Simulation summary

When Pd6Ag2B [Fm-3m] is calculated with MACE-MPA-0 (machine-learned potential) (remark: without LO-TO splitting), the highest optical phonon frequency at Γ is 494 cm^-1.
When Ag4Co3IrTe8 [No. 166] (-3% (0001) biaxial strain) is calculated with PBEsol+DMFT, the maximum PM-phase persistent d-shell moment is 0.187 μ_B, the largest instantaneous d-shell magnetic moment is 1.312 μ_B and the quasiparticle mass enhancement is 1.200.
We ran HSE06+D3 on C4H6N2S2Sn [Pmmn] (at 2 GPa) and found that its volume is 12 Å³/atom. In experiments on C4H6N2S2Sn (Pmmn) at ambient pressure, the volume is 13.92 Å³/atom (174 K, diffraction).
We ran DFT-PBEsol on CuAuSn6 [No. 148] and found that its cell parameter a is 6.537 Å, its c is 15.48 Å, its mass density is 8.459 g cm⁻³ and its average nearest-neighbor distance is 2.644 Å.
When AgTmS2 [R-3m] is calculated with PBEsol+SOC, the total magnetic moment per atom is 0.4 Bohr magnetons per atom.
We ran DFT-r2SCAN on half-Heusler TiNiGe and found that its mh* (harmonic average over directions) is 0.799 m₀.
We ran HSE12 on rock-salt CaO [Fm-3m] and found that its volume is 14 Å³/atom. In experiments on CaO (Fm-3m), the volume is 13.95 Å³/atom (298 K, diffraction).
When Sr3WO6 (tristrontium tungstate) [No. 12] is calculated with CAM-B3LYP, the calculated minimum direct band gap is 7.712 eV and the median optical transition energy is 13.22 eV.
When VFe2Pt2 [No. 12] (ε = +2% along [010], all other strain components zero) is calculated with DFT-PBEsol (remark: doubtful), the density of states N(E) averaged over approximately EF ± 0.2 eV is 1.028 states/eV per atom, the spin polarization near EF is -28.78 %, the highest spin magnetic moment among all atomic sites is 2.581 μ_B, the elastic strain energy is 4.466 meV atom⁻¹ and the uniaxial stress (+ tensile, − compressive) is 5.395 GPa.
We ran DFT-HSE06 on MgAl2SiO6 [R3] and found that its volume is 9 Å³/atom.
We ran DFT-HSE06 on ordered TiSi0.5Ge0.5O4 [No. 51] (at the lattice parameters of Sn2SiGeO8) and found that its average nearest-neighbor distance is 1.910 Å and its mean distance d_avg of the 6 nearest atoms from the Ti site is 1.991 Å.
We ran DFT-HSE06 on Al2S3 (dialuminum trisulfide) [No. 44] and found that its mass density is 2.265 g cm⁻³, its average nearest-neighbor distance is 2.221 Å, its cell parameter a is 3.664 Å, its cell length b is 11.15 Å, its c is 5.388 Å and its avg. 1NN shell distance (S site) is 2.264 Å. Experimentally, Al2S3 (wurtzite, P63mc) has a density of 2.55 g/cm³.
When IrNTe [No. 14] is calculated with DFT-HSE06, the calculated minimum direct band gap is 1.955 eV.
We ran DFT-HSE06 on Ni3Ag [No. 25] and found that its total magnetic moment per atom is 0.6 Bohr magnetons per atom.
When perovskite cadmium metatitanate [No. 62] (uniaxial strain ∥ [001]: +1.6%) is calculated with EV93, the strong optical absorption onset E_onset at 10 μm⁻¹ is 2.701 eV, the reflectivity R(λ = 589 nm) is 24.20 %, the index of refraction at 589 nm is 2.936, the k at 589 nm is 0.000, the index of refraction at 193 nm is 1.867 and the k at 193 nm is 1.280.
We ran DFT-r2SCAN on Mn3Co5 [No. 25] (+3% (001) biaxial strain) and found that its total magnetic moment per atom is 2.2 Bohr magnetons per atom.